Calculated properties

cubic cadmium sulphide (space group #216), (111)-plane biaxial strain: +3%
functional: PBEsol
remark: without LO-TO splitting
highest zone-center phonon frequency: 223 cm-1
observed: CdS (F-43m): highest zone-centre phonon = 246 cm⁻¹ (film, 4.1 nm, 100 K, in situ resonant Raman)

hexagonal CaZnOTe (space group #186)
functional: PET-OMAD-S (machine-learned potential)
volume: 20.8 Å³/atom

AlBN2 (space group Pm), +2% uniaxial strain along [100], other dimensions held
functional: rVV10
energy relative to the unstrained cell: 2.849 meV/atom
uniaxial stress, positive in tension: 4.539 GPa

tetragonal NbRu₃Si₂ (space group #123)
functional: v2-sregTM
computed band gap: 0.00 eV

monoclinic bismuth selenobromide (space group #11)
functional: DD-r2SCANH+SOC
computed band gap: 1.54 eV
observed: BiSeBr (Pnma): optical gap = 1.5 eV (light polarised E parallel to c)

cubic Na₃TeF (space group #221), 2 GPa
functional: GW (G₀W₀@LDA)
computed band gap: 4.12 eV

rhombohedral calcium hafnate (space group #161)
functional: LDA
computed band gap: 4.71 eV

hexagonal LaZnAl (space group #187)
functional: WC
density of states within about 0.2 eV of the Fermi level: 0.957 states/eV per atom
mean Fermi velocity: 3.132 10⁵ m/s